DFT-PBEsol gives monoclinic Rh₄As₄Se₃S in Cm a lowest zone-center optical phonon frequency (negative if imaginary) of 121.4 cm^-1.
PET-OMAD-S (machine-learned potential) gives rhombohedral Na₄HgP₂ in R3̄m a V/N of 25.9 A^3/atom. In the lab, it shows a volume of 26.32 Å³/atom (diffraction).